TiScBr6 (R-3, no. 148); PBEsol; enthalpy of formation -1.55 eV per atom
Co2Pt2Ni (Imm2, no. 44), biaxially strained by -2.25% in the (001) plane; TM; calculated E_gap 0.00 eV
L10 NiFe (P4/mmm), +1.5% uniaxial strain along [110]; CHGNet 0.3.0 (machine-learned potential) (remark: without LO-TO splitting); top zone-centre optical mode 160 cm-1
K2LaRuO6 (Fm-3m, no. 225); PBEsol; enthalpy of formation -1.82 eV per atom
Cu2InSn (Pmc21, no. 26); PET-OMat-S (machine-learned potential) (remark: without LO-TO splitting); top zone-centre optical mode 191 cm-1
Lu3Zn4Si2 (P-62m); HSE06; elastic tensor component C33 165.5 GPa; elastic tensor component C44 89.92 GPa; ν_VRH 0.191; longitudinal wave speed c_L in a polycrystal 4.592 km s⁻¹; transverse wave speed c_T in a polycrystalline solid 2.839 km s⁻¹; Debye temperature from elastic constants 354.5 K
α-B2O3 (P3121); LDA (remark: doubtful); m_h* (harmonic average over directions) 3.606 m0
Bi2CN2O2 (P-3m1, no. 164), biaxially strained by -1.2% in the (10-10) plane; PET-OMat-S (machine-learned potential); total energy per atom referenced to zero strain 1.842 meV per atom; ⟨σ_∥⟩ (tension positive) -1.577 GPa
Ba2SnIn (Cm, no. 8); PBEsol (remark: doubtful: it relaxed to a cell whose proportions differ from the given one's by over 8%); enthalpy of formation -0.45 eV per atom
CeOF (P4/nmm); PBEsol; mean atomic volume 12.9 Å³ per atom
ordered Cs0.75Na0.25NbO3 (Im-3m, no. 229); r2SCAN+rVV10; enthalpy of formation -2.64 eV per atom
Sc2MoS (R-3m, no. 166); r²SCAN (remark: doubtful: the cell is unstable against strain in DFT); elastic tensor component C44 38.79 GPa; ν_VRH 0.380; longitudinal wave speed c_L in a polycrystal 5.330 km s⁻¹; transverse wave speed c_T in a polycrystalline solid 2.349 km s⁻¹; Debye temperature from elastic constants 297.5 K
wolframite-type GaTaO4 (P2/c), +3% biaxial strain in the (001) plane; PBEsol; electron effective mass m* 0.91 m0
FeCo5Al2 (I4/mmm, no. 139); MACE-MPA-0 (machine-learned potential) (remark: without LO-TO splitting); top zone-centre optical mode 351 cm-1
Bi2SSe2 (C2/m, no. 12); TASK; m_h* (harmonic average over directions) 0.495 m0
NiCu2 (C2/m, no. 12), pressure: 16 GPa; EAM (force field); mean atomic volume 10.5 Å³ per atom
Fe2Pt6CuAg (Cm, no. 8); PET-OMat-S (machine-learned potential) (remark: without LO-TO splitting); top zone-centre optical mode 244 cm-1
In5P2N2Sb (C2, no. 5); HSE06; calculated direct band gap 0.155 eV
CdAl2Se4 (I-4), on the lattice of CdAl2S4; GLLB-SC; calculated direct band gap 3.838 eV [experimental value: unstrained CdAl2Se4 (I-4): band gap 2.95 eV (single crystal, 295 K, transmittance and reflectance)]
EuMgAl3 (I-4m2); HSE06; transverse wave speed c_T in a polycrystalline solid 3.314 km s⁻¹; Debye temperature from elastic constants 382.8 K
Ga6AlPSb6 (Imm2, no. 44), biaxially strained by -3% in the (001) plane; r²SCAN (remark: doubtful: two programs disagree under PBEsol); electron effective mass m* 0.28 m0
Cu2CdGeSeS3 (Cm, no. 8), Cm-type order, 50% pairs of dissimilar atoms; PBEsol; enthalpy of formation -0.39 eV per atom
ordered In0.6Ga0.4As0.6Sb0.4 (I-4m2, no. 119); r²SCAN; enthalpy of formation -0.30 eV per atom
HfZrTi2Cu4Si8 (I4mm), +3% shear strain between [110] and [001]; r²SCAN; ⟨d_NN⟩ 2.488 Å; shortest Ti–X distance (X in the first shell) 2.626 Å; maximum distance from Ti to its first-shell neighbors 2.925 Å
NbPt (P4/nmm, no. 129); r²SCAN; density 14.21 g cm⁻³; ⟨d_NN⟩ 2.699 Å; lattice parameter a 3.363 Å; cell parameter along the c axis 5.951 Å; average nearest-neighbor distance at the 14-coordinate Pt site 2.980 Å
RuSi (ruthenium monosilicide) (P4/nmm, no. 129); PET-OMat-S (machine-learned potential); mean atomic volume 13.4 Å³ per atom
ordered Ag2Te0.5S2.5 (I4/m, no. 87); PBEsol; average DOS within approximately ±0.2 eV of the Fermi level 0.463 states/eV per atom
V2N (P42/mnm); PBEsol (remark: without LO-TO splitting); top zone-centre optical mode 697 cm-1
Mn3Co4 (I4/mmm, no. 139); MACE-MPA-0 (machine-learned potential); B_0 150 GPa
Cd8S5Se2Te (P3m1); PET-OMat-S (machine-learned potential) (remark: without LO-TO splitting); top zone-centre optical mode 276 cm-1
GeSi5C6 (P-4m2); RPA@r2SCAN; enthalpy of formation -0.24 eV per atom
NaInMoF6 (P312, no. 149); TASK; average DOS within approximately ±0.2 eV of the Fermi level 0.682 states/eV per atom; spin polarisation near the Fermi level 100 %; maximum local spin moment 1.888 Bohr magnetons